Calculated properties

Compound	Symmetry	Case	Functional	Remark	Result	experimental value
In2Ti6N	-	(111)-oriented film, about 10 Å thick, orientation given in the ordered crystal's axes, with aluminum in place of the outermost indium	DFT-PBEsol	-	net spin moment 0.3 μB per atom	-
hexagonal Sc2AsTe	No. 194	-	DFT-HSE06	-	density of states within about 0.4 eV of the Fermi energy 0.392 states/eV per atom	-
tetragonal ZnCu4Ca2Ge3	No. 115	-	DFT-HSE06	-	density of states within about 0.4 eV of the Fermi energy 0.332 states/eV per atom	-
tetragonal Cu2NiPt	No. 119	-	DFT-PBEsol	-	lattice constant a 3.671 Å; lattice parameter c 7.181 Å	-
trigonal Sn5NiY3	No. 157	-	DFT-r2SCAN	-	density of states within about 0.4 eV of the Fermi energy 0.569 states/eV per atom	-
monoclinic lutetium pyrosilicate(010) surface	No. 14	15.9 Å thick layer	DFT-r2SCAN	-	computed direct gap E_g,dir 4.682 eV	bulk Lu2Si2O7 (C2/m): optical gap 7.15 eV (10 K, exciton peak in synchrotron VUV luminescence excitation)
tetragonal Ti2TaO6(001) surface	No. 136	13.4 Å thick layer	DFT-PBEsol	doubtful	work function φ 3.4 eV	-
rhombohedral Co3Fe4(0001) surface	No. 166	5.7 Å thick layer	DFT-PBEsol	-	density of states within about 0.2 eV of the Fermi energy 0.519 states/eV per atom; largest atomic spin magnetic moment 3.018 μB	-
trigonal In2TeSe	No. 164	neutral Xe at an interstitial site (Xe_{i}), periodic cell with 32 atoms	PBE0	-	computed largest spacing between adjacent energy levels near the Fermi level 1.105 eV; computed ε(lowest unoccupied) − ε(highest occupied) 1.105 eV	-
tetragonal SnAgPd2	No. 123	neutral Pd-on-Sn antisite defect (Pd_{Sn}), 32 atoms per supercell, pure elements as reference	DFT-HSE06	doubtful: it includes the strain energy of another functional's geometry	defect formation energy 0.2 eV	-
tetragonal Zn2Au2Sr(100) surface	No. 129	4.5 Å thick layer	DFT-PBEsol	doubtful: the k-mesh, or the interpolation on it, may be too coarse	density of states within about 0.2 eV of the Fermi energy 0.373 states/eV per atom	-
monoclinic ZrHf7N6	No. 6	neutral O at an interstitial site (O_{i}), 28 atoms per supercell, pure elements as reference	DFT-HSE06	doubtful: it includes the strain energy of another functional's geometry	defect formation energy -4.7 eV	-
monoclinic Ni2CaF6	No. 12	-	DFT-PBEsol	-	computed band gap 1.5 eV	-
hexagonal Ga2Mo2C	No. 194	substitutional Ni impurity at the Ga site (Ni_{Ga}), 1/16 substitution	DFT-HSE06	-	substitution energy E_sub 1.8 eV	-
monoclinic GaB2P3	No. 8	substitutional Sn impurity at the P site (Sn_{P}) (site 2 of 6), 1/12 substitution	AM05	doubtful: it includes the strain energy of another functional's geometry	substitution energy E_sub 2.2 eV	-
Pd2Ni2AgIn5	P3m1	(11-20) surface, 8.8 Å film	DFT-PBEsol	-	work function φ 4.5 eV	-
Cu5Mg	-	(110)-oriented film, around 10 Å thick, {311} surface in the parent cubic setting, substitutional Ag on the outermost Cu sites	DFT-HSE06	-	computed band gap 0.0 eV	-
hexagonal NiPtCo4	No. 191	neutral missing Pt atom (v_{Pt}), periodic cell with 36 atoms	DFT-PBEsol	doubtful	net spin magnetization integrated over the cell 47.77 μB	-
tetragonal Pd6TaTe	No. 123	substitutional Pt impurity at the Pd site (Pt_{Pd}) (next to 8 Pd and 4 Ta), 1/24 substitution	SevenNet-l3i5 (machine-learned potential)	-	substitution energy E_sub -0.3 eV	-
Hg3Zn2Te5	Cm	Se substituting for Te (site 4 of 5), 1 in 15	SOGGA	doubtful: it includes the strain energy of another functional's geometry	substitution energy E_sub -0.1 eV	-
tetragonal MoTi2Ge2(100) surface	No. 127	13.2 Å thick layer	DFT-r2SCAN	-	specific surface energy 2.3 J m⁻²	-
In4Ga3Sb7	Cm	Ge substituting for In (site 1 of 4), 1 in 12	DFT-HSE06	-	computed ε(lowest unoccupied) − ε(highest occupied) 0.000 eV	-
AlB2-type ScB2	P6/mmm	P substituting for B, 1 in 16	DFT-r2SCAN	-	lattice constant a 3.162 Å; lattice parameter c 3.572 Å; average bond length at the dopant site (3 nearest neighbors) 1.944 Å; volume change per atom 2.562 %	-
monoclinic W3TaS4Se4	No. 8	substitutional Sb impurity at the Se site (Sb_{Se}) (site 1 of 4), doped with 12.5% antimony	DFT (LDA)	-	density of states within about 0.4 eV of the Fermi energy 0.280 states/eV per atom	-
tetragonal ZnWNb6	No. 139	-	v2-sregTM	-	density of states within about 0.4 eV of the Fermi energy 1.004 states/eV per atom	-
tetragonal Ru2SrBGe2	No. 123	substitutional K impurity at the Sr site (K_{Sr}), 1/4 substitution	DFT-PBEsol	-	density of states within about 0.4 eV of the Fermi energy 0.326 states/eV per atom	-
cubic IrV2Ti	No. 216	neutral missing Ir atom (Va_{Ir}), periodic cell with 32 atoms	DFT-r2SCAN	doubtful	spin polarization P close to the Fermi level -47.74 %; largest atomic spin magnetic moment 2.076 μB	-
orthorhombic TiTe5	No. 63	-	DFT-r2SCAN	doubtful: it includes the strain energy of another functional's geometry	ΔE_f -0.4 eV atom⁻¹	-
Sc5Ge3	P63/mcm	Ti substituting for Sc (8-fold site), 1 in 20	DFT-PBEsol	-	substitution energy E_sub 0.4 eV	-
D022 tantalum trialuminide	-	substitutional Sb impurity at the Ta site (Sb_{Ta}), 1/9 substitution	DFT-HSE06	-	substitution energy E_sub 4.9 eV	-
NiCoLaP2	-	(100)-oriented film, approximately 8 Å thick, with Y on the outermost La sites	DFT-r2SCAN	-	density of states within about 0.2 eV of the Fermi energy 0.594 states/eV per atom	-
TiGe2	P6222	(11-20) surface, 10.6 Å film	DFT (LDA)	-	density of states within about 0.2 eV of the Fermi energy 0.635 states/eV per atom	-